r²SCAN predicts that the (0001) surface of rhombohedral Ag3S6Sb2Sc (No. 148) has a surface energy of 0.37 J/m². As measured, AlCl3 (C2/m) has a formation enthalpy of -704.3 kJ/mol (298.15 K, evaluated thermochemical table). r²SCAN predicts that monoclinic AlCl3 (No. 12) (non-spin-polarized) has a formation energy of -1.78 eV per atom. HSE06 gives monoclinic O6Tl2W (No. 15) a calculated least direct gap of 1.92 eV, a density of 9.66 g/cm³ and an energy above competing phases of 50 meV/atom. r²SCAN+rVV10 gives the (0001) surface of trigonal HN2Re (No. 156) a surface energy of 0.74 J/m². Measurements on BPO4 (I-4) find a bulk modulus of 56 GPa (powder, high-pressure X-ray diffraction). r²SCAN gives cristobalite-type BPO4 (I-4) a bulk modulus of 64 GPa. r²SCAN predicts that Sc12Hf11WN24 (P-3m1) has a shear modulus of 183 GPa and a Young's modulus of 440 GPa. r²SCAN predicts that the (10-10) surface of hexagonal Cr3Nb9S16 (No. 174) has a surface energy of 0.58 J/m². r²SCAN gives trigonal MgO6PdU (No. 149) a bulk modulus of 124 GPa.